Calculated properties

Task: estimate the optB86b-vdW result for Cr4Pd (space group I4/m).
Answer: mean atomic volume 13 Å^3/atom

Measurements on Ge3N4 (Fd-3m) find a bulk modulus of 322 GPa (laser ultrasonics).
Q: What does r²SCAN give for Ge₃N₄ (space group P3̄m1, no. 164)?
A: The bulk modulus B_0 is 96 GPa.

Task: estimate the r2SCAN+rVV10 result for NbCr₂N₂ (space group P3̄, no. 147).
Answer: magnetic moment per atom 0.0 Bohr magnetons per atom

Q: What does PBEsol+DMFT at 600 K, paramagnetic give for Fe7O11 (space group C2/c) (double counting: following, bands: pbesol, kelvin: 600)?
A: The DMFT band gap in the paramagnetic phase is 0.6 eV, the largest dynamically screened local magnetic moment along a single axis in the paramagnetic phase (DMFT) is 4.70 μ_B and the highest DMFT-calculated instantaneous local moment along the quantization axis is 4.73 μ_B.

Task: estimate the r²SCAN result for Cu₂Nb₂B (space group C2/c, no. 15).
Answer: magnetic moment per atom 0.0 Bohr magnetons per atom

Task: estimate the r2SCAN+rVV10 result for RuSbTe₄ (space group P2/m, no. 10) (spin polarization neglected).
Answer: volumetric mass density 7.36 g/cm3, E_coh 3.46 eV per atom and N(E_F) 0.325 per eV per atom

Q: What does r²SCAN give for Ga₆PdFe₅ (space group Immm, no. 71)?
A: The volumetric mass density is 8.40 g/cm3, the energy relative to the most stable decomposition products is 72 meV atom⁻¹, the E_coh is 3.84 eV per atom and the N(E_F) is 0.38 per eV per atom.

Q: What does PBEsol+DMFT at 600 K, paramagnetic give for TiBO₃ (space group C2/c, no. 15) (double counting: following, bands: pbesol, kelvin: 600)?
A: The DMFT band gap in the paramagnetic phase is 1.5 eV, the largest dynamically screened local magnetic moment along a single axis in the paramagnetic phase (DMFT) is 0.98 μ_B and the highest DMFT-calculated instantaneous local moment along the quantization axis is 1.30 μ_B.